Calculated properties

- Sr (Fm-3m): PET-OMat-S (machine-learned potential) bulk modulus 12 GPa [experimental value: bulk modulus 11.96 GPa (298 K)]
- Al3In2N8Sc3 (C2/m), shear strain of +2.25% between the [100] and [010] directions: DFT (PBEsol) calculated smallest direct gap 1.533 eV
- AlGa3In2Sb6 (P3m1): PET-MAD-S 1.6 (machine-learned potential) lowest optical phonon at the zone centre (negative if imaginary) 25.31 cm⁻¹
- N4VZr3 (Pm-3m), -0.5% (001) biaxial strain: DFT (PBE) net magnetic moment 0.00 μB per atom
- wurtzite InN (P63mc), -0.75% biaxial strain in the (0001) plane: PBE+D3(BJ) energy relative to the unstrained cell 1.228 meV/atom, mean in-plane stress, positive in tension -1.681 GPa
- Fe3Co4Ni2Si3 (P-3m1), +1% biaxial strain in the (0001) plane: MACE-MPA-0 (machine-learned potential) energy relative to the unstrained cell 2.966 meV/atom, mean in-plane stress, positive in tension 4.184 GPa
- L12 Pt3Zn (Pm-3m): revPBE density of states within about 0.2 eV of the Fermi level 0.956 states/eV per atom, mean Fermi velocity 3.875 10⁵ m/s
- NiSi4Ti (Amm2), P = 5 GPa: r2SCAN meta-GGA lattice constant a 3.557 Å, lattice constant b 3.497 Å, lattice constant c 12.29 Å, density 4.758 g/cm³, mean distance to the nearest neighbour 2.431 Å, shortest distance from Ni to its first shell of neighbours 2.414 Å
- Cd3SeTe2 (Imm2): WC volume 32.3 Å³ per atom
- ordered Cd0.2Zn0.8O (Cm), ε_biax = +1.6% in the (001) plane, all other strains zero: DFT (PBEsol) (remark: doubtful: the gap is so narrow that the bands may be inverted) mean electron effective mass 0.05 electron masses
- CdO2Sn (P4mm): PBE+D3(BJ) lattice constant a 3.968 Å, density 6.415 g/cm³, mean distance to the nearest neighbour 2.221 Å
- MgRuSn4 (I4/mcm): DFT (PBE) lattice constant a 6.851 Å, lattice constant c 11.39 Å, density 7.461 g/cm³, mean distance to the nearest neighbour 2.866 Å, shortest distance from Ru to its first shell of neighbours 2.846 Å, longest distance from Ru to its first shell of neighbours 2.876 Å [experimental value: a = 6.747, c = 11.181 Å (diffraction)]
- cobalt diiodide, 2D sheet: PBE+U net magnetic moment 1.00 μB per atom
- AgAsClIn (I212121), -1.5% (001) biaxial strain: SevenNet-0+D3(BJ) (machine-learned potential) (remark: doubtful: it relaxed to a cell whose proportions differ from the given one's by over 8%) energy relative to the unstrained cell 1.694 meV/atom, mean in-plane stress, positive in tension -0.594 GPa
- MoTaTe8W2 (Pmm2): r²SCAN+rVV10 density of states within about 0.4 eV of the Fermi level 0.351 states/eV per atom
- MgGeNAs (P3m1): r2SCAN meta-GGA mean electron effective mass 0.31 electron masses